Calculated properties

DFT-LDA predicts that tetragonal Mo8Pd (I4/mmm) (remark: doubtful: it includes the strain energy of another functional's geometry) has a formation energy of 0.12 eV/atom.
r²SCAN gives trigonal In2GaAs2Sb (P3m1) (+0.8% uniaxial strain along [0001]) a volume of 28.9 Å³/atom.
WC gives cubic NbMn4Cd (F-43m) (on the lattice of NbMn4In) a density of states within about 0.2 eV of the Fermi level of 1.277 states/eV per atom, a spin polarisation near the Fermi level of -8.95 % and a largest spin moment on one atom of 2.333 μB.
v2-sregTM gives hexagonal KIrS2 (P63/mmc) an electron effective mass of 0.41 m_e.
Stillinger-Weber (force field) predicts that orthorhombic Zn6SeSTe4 (I222) (-0.8% biaxial strain in the (010) plane) (remark: doubtful: it relaxed to a cell whose proportions differ from the given one's by over 8%) has a volume of 24.5 Å³/atom.
GGA-PBEsol predicts that rhombohedral BaSrZr2O6 (R3) has a bulk modulus of 115 GPa.
LAK predicts that tetragonal ZrHf2Mo (P4/mmm) (on the lattice of ZrTi2Mo) has a density of states within about 0.2 eV of the Fermi level of 1.313 states/eV per atom and a mean Fermi velocity of 3.920 10⁵ m/s.
HSE gives Ti2VC3 (P-3m1) a lowest optical phonon at the zone centre (negative if imaginary) of 188.3 cm⁻¹.
DFT-LDA predicts that monoclinic BaSr2Pb3Se4S2 (C2) (remark: doubtful: it includes the strain energy of another functional's geometry) has a formation energy of -1.31 eV/atom.
GGA-PBEsol predicts that Cs2Ac2SeS3 (Pm) (+1.6% uniaxial strain along [100], other dimensions held) has an energy relative to the unstrained cell of 1.815 meV/atom and a uniaxial stress, positive in tension of 1.039 GPa.
vdW-DF-C09 predicts that triclinic YLu3S8 (P1) (remark: doubtful: it includes the strain energy of another functional's geometry) has a formation energy of -2.06 eV/atom.
DD-r²SCANH predicts that wurtzite zinc telluride (P63mc) (-2.4% biaxial strain in the (10-10) plane) has a computed smallest direct gap of 2.476 eV. In the lab, ZnTe (P63mc) shows a band gap of 2.3 eV (nanostructure, micro-photoluminescence of single nanowires at room temperature).
rev-vdW-DF2 gives triclinic Mg2Cd2Se3S (P1) (remark: doubtful: it includes the strain energy of another functional's geometry) an energy of mixing from MgCdS2 and MgCdSe2 in the P1 structure of 2.324 meV/atom.
r²SCAN+rVV10 gives trigonal VInSbF6 (P3) (+2% biaxial strain in the (0001) plane) a strain normal to the (0001) plane of -4.241 %.
MACE-MPA-0 (machine-learned potential) gives monoclinic Ag2ZnSiSe2S2 (C2) a volume of 23.1 Å³/atom.
DD-RSH-CAM gives bismuthinite (Bi2S3) (Pnma) (+3.6% shear strain between [010] and [100]) a computed band gap of 2.12 eV. Experiment gives unstrained Bi2S3 (orthorhombic, Pnma) a band gap of 1.3 eV.
Stillinger-Weber (force field) gives rhombohedral Hg7S2Se2Te3 (R3m) an elastic constant C44 of 15.69 GPa, a Poisson's ratio (Hill average) of 0.351, a longitudinal speed of sound in a polycrystal of 2.963 km/s, a transverse speed of sound in a polycrystal of 1.420 km/s and an elastic Debye temperature of 154.1 K.
r²SCAN predicts that orthorhombic Ti6N (Cmmm) has an electron-phonon coupling constant λ of 0.360 and an electrons' mean free path at 300 K of 3.252 nm.
PET-OMAD-S (machine-learned potential) predicts that tetragonal TiAgZnGa (P4mm) has a shear modulus (Hill average) of 42.22 GPa, a Young's modulus (Hill average) of 112.0 GPa, an elastic constant C11 of 154.9 GPa, an elastic constant C12 of 71.48 GPa, an elastic constant C13 of 94.25 GPa and an elastic constant C33 of 137.5 GPa.
PET-OMAD-S+D3(BJ) (machine-learned potential) predicts that HgHCl (P1) has a bulk modulus of 11 GPa.
vdW-DF-C09 gives PtNiCuAl3 (P3m1) a formation energy of -0.63 eV/atom.
PET-MAD-S 1.6 (machine-learned potential) predicts that orthorhombic Mo3Rh5 (Amm2) (remark: without LO-TO splitting) has a highest zone-center phonon of 234 cm-1.
HSEsol gives rhombohedral Cd2SSe (R3m) (-1.5% biaxial strain in the (0001) plane) a computed smallest direct gap of 1.456 eV.
MACE-MPA-0 (machine-learned potential) gives AuBiOTe (P4/nmm) (remark: without LO-TO splitting) a highest zone-center phonon of 370 cm-1.
PBEsol+DMFT predicts that cubic MgRh2Ga (Fm-3m) has a largest lasting moment of a d shell in the paramagnet of 0.005 μB, a largest instantaneous moment of a d shell of 1.096 μB and a mass enhancement of the quasiparticles of 1.111.
r²SCAN gives thortveitite-type scandium pyrogermanate a formation energy of -2.77 eV/atom.
r²SCAN+D3(BJ) predicts that monoclinic ZrTiS6 (Pm) (+5.4% shear strain between [010] and [001]) has a computed smallest direct gap of 0.895 eV.
MACE-MPA-0 (machine-learned potential) predicts that monoclinic RbNaNb2O6 (Pm) has a bulk modulus of 79 GPa.
HSE gives rhombohedral BaNiCu2 (R3m) (remark: without LO-TO splitting) a highest zone-center phonon of 217 cm-1.
HISS gives CaHf2Ir2 (I4/mmm) (on the lattice of CaNb2Ir2) a density of states within about 0.2 eV of the Fermi level of 0.525 states/eV per atom.
DFT-LDA predicts that tetragonal PdNiSn4 (P4/mmm) (remark: without LO-TO splitting) has a highest zone-center phonon of 178 cm-1.
GGA-PBEsol predicts that trigonal KSrBiBr6 (P312) has a lowest optical phonon at the zone centre (negative if imaginary) of 12.46 cm⁻¹, a mean electronic relative permittivity of 3.356, a long-wavelength refractive index (mean over directions) of 1.832 and a birefringence (extraordinary less ordinary index) of -0.087.